{"formula": "CdSiP2 chalcopyrite", "case": "nickel substitutional on silicon, 1 of 8 replaced", "xc": "PET-OMat-S (machine-learned potential)", "substitution energy E_sub [eV]": 1.62}
{"formula": "RbAu2PSe4", "sg": "I222", "xc": "DFT (LDA)", "remark": "doubtful: it relaxed to a cell whose proportions differ from the given one's by over 8%", "mean atomic volume [Å3/atom]": 26.1}
{"formula": "AgHg2BSe4", "sg": "I-4", "case": "Mg substituting for Ag, 1 in 4", "xc": "PBEsol+D3(BJ)", "remark": "doubtful: it includes the strain energy of another functional's geometry", "substitution energy E_sub [eV]": -1.64}
{"formula": "Pt2MoSi3", "sg": "No. 26", "case": "tin substitutional on silicon (next to 1 Mo, 5 Pt and 2 Si), 1 of 12 replaced", "xc": "MACE-MPA-0 (machine-learned potential)", "substitution energy E_sub [eV]": 1.08}
{"formula": "V5S8", "sg": "No. 12", "xc": "SCAN+rVV10", "remark": "doubtful: it includes the strain energy of another functional's geometry", "formation energy [eV per atom]": -1.24}
{"formula": "CuPd3Y4", "sg": "No. 25", "case": "neutral yttrium vacancy defect (next to 2 Cu and 5 Pd), relative to the pure elements, supercell of 32 atoms", "xc": "DFT (PBEsol)", "remark": "doubtful", "E_f [eV]": 3.24}
{"formula": "wurtzite ZnSe", "sg": "No. 186", "case": "tantalum substitutional on zinc, 1 of 24 replaced", "xc": "DFT (r2SCAN)", "remark": "doubtful: the moment doesn't fit the electron count, so bands are partly filled on this k-mesh", "net spin magnetization integrated over the cell [μB]": 2.75, "largest atomic spin magnetic moment [μB]": 1.475}
{"formula": "CuAl2-type Cr2B", "xc": "optB88-vdW", "average DOS within approximately ±0.4 eV of the Fermi level [states/eV per atom]": 0.846}
{"formula": "Al3CuPd2 (101)", "sg": "No. 123", "case": "8.6-Å-thick slab", "xc": "TM", "average DOS within approximately ±0.2 eV of the Fermi level [states/eV per atom]": 0.422}
{"formula": "NbIr7", "sg": "Fm-3m", "xc": "DFT (r2SCAN)", "average DOS within approximately ±0.4 eV of the Fermi level [states/eV per atom]": 0.711}
{"formula": "PdK2O2", "sg": "No. 36", "xc": "DFT (r2SCAN)", "a-axis length [Å]": 3.134, "cell parameter along the b axis [Å]": 11.04, "unit-cell parameter c [Å]": 9.545}
{"formula": "CaCsSbCl6", "sg": "No. 149", "case": "neutral chlorine vacancy defect, relative to the pure elements, supercell of 27 atoms", "xc": "DFT (r2SCAN)", "E_f [eV]": 2.96}
{"formula": "Zn3Ta2O8", "sg": "C2/c", "case": "Co substituting for Ta, 1 in 4", "xc": "hybrid DFT (HSE06)", "remark": "doubtful", "calculated largest energy gap near the Fermi level [eV]": 2.098, "measured": "undoped Zn3Ta2O8 (C2/c): band gap 4.5 eV (powder, UV-Vis diffuse reflectance)"}
{"formula": "NbZrN (100)", "sg": "No. 129", "case": "9.9-Å-thick slab", "xc": "r2SCAN+rVV10", "WF [eV]": 3.35}
{"formula": "TlHgCsCl6", "sg": "No. 149", "case": "cadmium substitutional on thallium, 1 of 6 replaced", "xc": "DFT (r2SCAN)", "calculated largest energy gap near the Fermi level [eV]": 2.345, "calculated energy gap between occupied and unoccupied states [eV]": 0.000}
{"formula": "MnNb5 (101)", "sg": "No. 123", "case": "9.1-Å-thick slab", "xc": "DFT (r2SCAN)", "average nearest-neighbor distance [Å]": 2.653, "film thickness (nucleus to nucleus) [Å]": 7.847, "shortest interatomic distance d_min [Å]": 2.357}
{"formula": "Ti4C2GeSn (11-20)", "sg": "No. 187", "case": "7.8-Å-thick slab", "xc": "DFT (PBEsol)", "average DOS within approximately ±0.2 eV of the Fermi level [states/eV per atom]": 0.545}
{"formula": "Ga8Ru3Y3", "sg": "No. 12", "case": "neutral yttrium vacancy defect (12-fold site), relative to the pure elements, supercell of 28 atoms", "xc": "PET-OMAD-S (machine-learned potential)", "E_f [eV]": 4.04}
{"formula": "Ge2Si", "sg": "No. 20", "case": "phosphorus substitutional on germanium (site 2 of 3), 1 of 32 replaced", "xc": "GFN1-xTB (tight binding)", "calculated largest energy gap near the Fermi level [eV]": 0.662, "calculated energy gap between occupied and unoccupied states [eV]": 0.000}
{"formula": "Zr3NO (0001)", "sg": "No. 148", "case": "5.2-Å-thick slab", "xc": "HISS", "calculated energy gap [eV]": 0.00}
{"formula": "GaInSSe (100)", "sg": "No. 31", "case": "11.7-Å-thick slab", "xc": "PBEsol+D3", "ionization energy [eV]": 5.67}
{"formula": "Sn6Ru4Sc (001)", "sg": "No. 121", "case": "9.8-Å-thick slab", "xc": "hybrid DFT (HSE06)", "average DOS within approximately ±0.2 eV of the Fermi level [states/eV per atom]": 0.425}
{"formula": "C15 Cr2Ti", "case": "hafnium substitutional on titanium, 1 of 8 replaced", "xc": "DFT (r2SCAN)", "average DOS within approximately ±0.4 eV of the Fermi level [states/eV per atom]": 0.604}
{"formula": "Al4RhYGe2", "sg": "No. 166", "xc": "DFT (PBEsol)", "remark": "without LO-TO splitting", "maximum zone-center phonon frequency (no LO-TO splitting) [1/cm]": 313}
{"formula": "Hf6C5O", "sg": "No. 12", "xc": "DFT (PBEsol)", "calculated energy gap [eV]": 0.00}
{"formula": "Hf4Co7Ge6", "sg": "Im-3m", "case": "Zr substituting for Hf, 1 in 8", "xc": "DFT (PBEsol)", "substitution energy E_sub [eV]": -0.12}
{"formula": "Al2Ga2Yb (100)", "sg": "No. 139", "case": "8.3-Å-thick slab", "xc": "rVV10", "WF [eV]": 4.25}
{"formula": "BaLi2CsBr5", "sg": "No. 123", "case": "selenium substitutional on bromine (6-fold site), 1 of 20 replaced", "xc": "DFT (r2SCAN)", "net spin magnetization integrated over the cell [μB]": 1, "largest atomic spin magnetic moment [μB]": 0.569}
{"formula": "Al2Zr6P", "sg": "No. 189", "xc": "MACE-MPA-0 (machine-learned potential)", "bulk modulus [GPa]": 105}
{"formula": "GaCu2Zr (110)", "sg": "No. 225", "case": "4.3-Å-thick slab", "xc": "r2SCAN+SOC", "WF [eV]": 4.23}
{"formula": "Zn3CdS4", "sg": "No. 115", "case": "antimony substitutional on zinc (site 1 of 2), 1 of 12 replaced", "xc": "DD-RSH-CAM", "calculated energy gap between occupied and unoccupied states [eV]": 1.229, "net spin magnetization integrated over the cell [μB]": 1, "largest atomic spin magnetic moment [μB]": 0.300}
{"formula": "Y2Al3Si2", "sg": "C2/m", "case": "(001) surface, 6.4 Å film", "xc": "MACE-MPA-0 (machine-learned potential)", "surface energy γ [J m-2]": 1.25}